Computed values

Crystal; Symmetry; Case; Functional; Result; experimental value
Au2Ca; #139; wavelength: 633, thickness: 10; GGA-PBE; "CIE 1976 colour parameter b* 19; metric chroma (C*) 21; flat-surface absorptance averaged over the solar spectrum 43 %; VLT of a 10 nm film 26 %; width of the hyperbolic energy window 0.00 eV"; -
NbRbO3; #160; -; r2SCAN meta-GGA; "optical dielectric constant 4.68; lowest optic-mode frequency ω_opt,min 164 cm^-1; maximum phonon frequency ω_max at Γ (with NAC) 782 cm^-1; spectral width with ε′ < 0 between 770 and 1250 cm⁻¹ 6 cm^-1"; -
AgCsH2; #123; -; r2SCAN meta-GGA; r2SCAN high-frequency relative permittivity 3.68; -
TiBeRb2O4; #9; -; r²SCAN+rVV10; "D_calc 4.07 g cm⁻³; energy above the convex hull of competing phases 41 meV per atom; atomisation energy per atom 5.46 eV atom⁻¹"; -
RhLi3H4; #63; -; r2SCAN meta-GGA; E_form -0.5 eV atom⁻¹; -
BaTiO3; P63/mmc; -; r2SCAN meta-GGA; E_form -3.4 eV atom⁻¹; BaTiO3 (P4mm): formation enthalpy -1660 kJ/mol, or -3.441 eV/atom (298 K, Barin's thermochemical tables)
BeSr2Si2O7; #113; -; r²SCAN, Reuss's bound at 300 K; r2SCAN-calculated K_Reuss at 300 K 107.7 GPa; -
FeLa2LiO6; #148; -; r2SCAN meta-GGA; atomic volume 11 Å3/atom; -
SnCaTe2; #123; gap: own, wavelength: 589, thickness: 500; r²SCAN+rVV10 with independent particles and r²SCAN+rVV10's gap, where absorption reaches 1 per μm; absorption onset (α = 1 μm⁻¹) 0.52 eV; -
ZrTiO4; P2/c; -; HSE06 hybrid DFT; computed lowest direct bandgap 5.08 eV; ZrTiO4 (alloy, Pbcn): band gap 3.65 eV (diffuse reflectance at room temperature)
ordered NaI0.75Br0.25; #221; -; r²SCAN+rVV10; atomic volume 31 Å3/atom; -
Cd2Ba; #74; -; linear response in PBEsol; electron-phonon coupling constant 0.40; -
Li3CuAl5; P-3m1; -; r2SCAN meta-GGA; net spin moment 0.0 μB/atom; -
SnPtPa; #216; -; PBEsol, at 300 K with vibrations; PBEsol volume at 300 K including vibrational effects 24.13 Å3/atom; -
tetragonal LaOCl; P4/nmm; -; optB86b-vdW; net spin moment 0.0 μB/atom; -
Sc6N2H7; #162; -; r2SCAN meta-GGA; net spin moment 0.0 μB/atom; -
PdNa2Se2; #36; -; r2SCAN meta-GGA; atomic volume 22 Å3/atom; -
Tc2MoSi; #225; -; GGA-PBE; net spin moment 0.0 μB/atom; -
Ge3SiAs4Se4; Pnn2; -; r2SCAN meta-GGA; optical dielectric constant 8.45; -
PtP2O7; #14; -; r2SCAN meta-GGA; "lattice thermal conductivity along the most conductive direction at 300 K (BTE, r2SCAN) 10.11 W/m-K; r2SCAN BTE mean free path Λ50 at 50% thermal conductivity accumulation at 300 K 95.2 nm; mean κ_lat at 300 K with no phonon–isotope scattering (r2SCAN phonon BTE) 7.81 W/m-K; 4-phonon to total scattering rate ratio for heat-carrying modes (phonon BTE, r2SCAN, 300 K) 17 %"; -
Cd2MgLi; #139; -; GGA-PBE; atomic volume 20 Å3/atom; -
K4GeSe4; #62; -; r²SCAN+rVV10; E_form -1.2 eV atom⁻¹; -
LuHBr; P4/nmm; -; r²SCAN+rVV10, for the best-conducting or the mean polarisation; "interband onset energy (interband ε₂ = 1, best-conducting or average polarisation) 1.13 eV; lowest plasmon resonance energy (max-conductivity or avg. polarization) 1.05 eV"; -
PdBeLiBr5; #11; -; r²SCAN+rVV10; "lowest optic-mode frequency ω_opt,min 13 cm^-1; maximum phonon frequency ω_max at Γ (with NAC) 580 cm^-1; total width Δω of the hyperbolic spectral ranges 164 cm^-1; wavenumber of the lowest infrared-active vibration 202 cm^-1"; -
VHgO3; #2; -; r²SCAN+rVV10; "lowest optical phonon frequency ω_opt(Γ) 46 cm^-1; maximum phonon frequency ω_max at Γ (with NAC) 1019 cm^-1"; -
HfTiV2Ga2; Amm2; -; r2SCAN meta-GGA; "D_calc 8.22 g cm⁻³; atomisation energy per atom 4.70 eV atom⁻¹; N(EF) 0.79 per eV per atom"; -
P4O10; #161; -; r2SCAN meta-GGA; net spin moment 0.0 μB/atom; -
Sc2AuNaO4; #164; -; r²SCAN+rVV10; atomic volume 13 Å3/atom; -
HgS2C2N2; #12; -; r²SCAN+D4; "lowest optical phonon frequency ω_opt(Γ) 30 cm^-1; maximum phonon frequency ω_max at Γ (with NAC) 2170 cm^-1"; -
AuAg3Br4; #111; -; vdW-DF-cx; "D_calc 6.91 g cm⁻³; energy above the convex hull of competing phases 114 meV per atom"; -
Cs2GeCl6; #225; -; HSE06 hybrid DFT; computed lowest direct bandgap 3.46 eV; -
Sc2ON; #166; -; r2SCAN meta-GGA; E_form -2.8 eV atom⁻¹; -